InY4Zn (P4/mmm), on the lattice of Y4AuZn by HSE06 (remark: without LO-TO splitting) -> highest phonon wavenumber at q = 0 (without LO–TO splitting) 151 cm^-1
O3Y2 (P6_3/mmc) by BLYP (remark: without LO-TO splitting) -> highest phonon wavenumber at q = 0 (without LO–TO splitting) 561 cm^-1 [observed: O3Y2 (Ia-3): highest zone-centre phonon = 592 cm⁻¹ (powder, Raman)]
Ca2Pt3Zn (R-3m) by HSE06 (remark: without LO-TO splitting) -> highest phonon wavenumber at q = 0 (without LO–TO splitting) 238 cm^-1
TiNH (F-43m), +4.5% shear strain between [001] and [110] by PET-OMat-S (machine-learned potential) (remark: without LO-TO splitting) -> highest phonon wavenumber at q = 0 (without LO–TO splitting) 1172 cm^-1
InAl4P5 (I-4) by PET-OMAD-S (machine-learned potential) (remark: without LO-TO splitting) -> highest phonon wavenumber at q = 0 (without LO–TO splitting) 431 cm^-1
SbTe5 (P2/m), +1% biaxial strain in the (001) plane by PET-OMAD-S (machine-learned potential) (remark: without LO-TO splitting) -> highest phonon wavenumber at q = 0 (without LO–TO splitting) 135 cm^-1
AlHfSi (Fdd2) by HSE06 (remark: without LO-TO splitting) -> highest phonon wavenumber at q = 0 (without LO–TO splitting) 346 cm^-1
D022 Pt3V, +3% biaxial strain in the (100) plane by HSE06 (remark: without LO-TO splitting) -> highest phonon wavenumber at q = 0 (without LO–TO splitting) 201 cm^-1
BaNiO3 (P6_3mc), -1.5% uniaxial strain along [11-20] by r²SCAN (remark: doubtful; without LO-TO splitting) -> highest phonon wavenumber at q = 0 (without LO–TO splitting) 650 cm^-1
Al2OSc6 (Fm-3m) by GGA-PBEsol (remark: without LO-TO splitting) -> highest phonon wavenumber at q = 0 (without LO–TO splitting) 456 cm^-1
YMn2Ga2C (P4/mmm) by HSE06 (remark: without LO-TO splitting) -> highest phonon wavenumber at q = 0 (without LO–TO splitting) 521 cm^-1
LiRu2Si (Fm-3m) by GGA-PBEsol (remark: without LO-TO splitting) -> highest phonon wavenumber at q = 0 (without LO–TO splitting) 525 cm^-1
In2La5N2Sc (I4/mmm) by HISS (remark: without LO-TO splitting) -> highest phonon wavenumber at q = 0 (without LO–TO splitting) 431 cm^-1
Al6P5Sb (P3m1) by GFN1-xTB (tight binding) (remark: without LO-TO splitting) -> highest phonon wavenumber at q = 0 (without LO–TO splitting) 461 cm^-1
double perovskite AlO6Sr2Ta, +2.4% uniaxial strain along [001] by LDA (remark: without LO-TO splitting) -> highest phonon wavenumber at q = 0 (without LO–TO splitting) 874 cm^-1
Mg2Hg2SSe3 (P3m1), on the lattice of Cd2Hg2SSe3 by MACE-MPA-0 (machine-learned potential) (remark: without LO-TO splitting) -> highest phonon wavenumber at q = 0 (without LO–TO splitting) 307 cm^-1